DFT results

We ran DFT (r2SCAN) on monoclinic Cr2CN (C2/m) (2 + 2 superlattice) and found that its density of states within about 0.4 eV of the Fermi level is 0.525 states/eV per atom.

When orthorhombic Ti4Cu3Ni3 (Cmmm) (1 + 1 superlattice) is calculated with MACE-MPA-0 (machine-learned potential), the energy of formation is -0.2 eV/atom.

When a sheet of NbS2H (two layers, parallel, S over H) is calculated with TASK, the ionization energy is 6.6 eV.

We ran DFT (r2SCAN) on OsAl2 (Pnma) and found that its density of states within about 0.4 eV of the Fermi level is 0.327 states/eV per atom.

We ran PET-OMAD-S (machine-learned potential) on tetragonal La2Rh2B2CN (P4mm) (1 + 1 superlattice) and found that its shear modulus (Hill average) is 31.61 GPa, its Young's modulus (Hill average) is 88.81 GPa, its highest zone-centre vibration of the computed cell is 1022 cm⁻¹ and its Poisson's ratio (Hill average) is 0.405.

When hexagonal ordered Hf0.5Zr0.5CuGa (P-6m2) (2 + 2 superlattice) is calculated with DFT (LDA), the density of states within about 0.4 eV of the Fermi level is 0.661 states/eV per atom.

We ran PBEsol+DMFT on tetragonal PtPdSi (P4/nmm) and found that its theoretical band gap is 0.0 eV.

When rhombohedral Cs2KCu3AsP (R3m) is calculated with hybrid DFT (HSE06), the volume is 29 Å³/atom.

When orthorhombic HgGeS (Pmmn) is calculated with PET-OMAD-S+D3(BJ) (machine-learned potential), the energy of formation is -0.2 eV/atom.

When ZrTiTa2V4Ge4 (Pmm2) (1 + 1 superlattice) is calculated with hybrid DFT (HSE06), the density of states within about 0.4 eV of the Fermi level is 0.299 states/eV per atom.

We ran DFT-PBEsol on cubic ruthenium ditelluride and found that its energy of formation is -0.4 eV/atom. Measurements on RuTe2 (Pa-3) find a formation enthalpy of -121.1 kJ/mol, or -0.4184 eV/atom (powder, 298.15 K, Knudsen effusion mass spectrometry at 860-1030 K).

We ran DFT (r2SCAN) on hexagonal TaMoC2 (P-6m2) (1 + 1 superlattice) and found that its energy of formation is -0.3 eV/atom.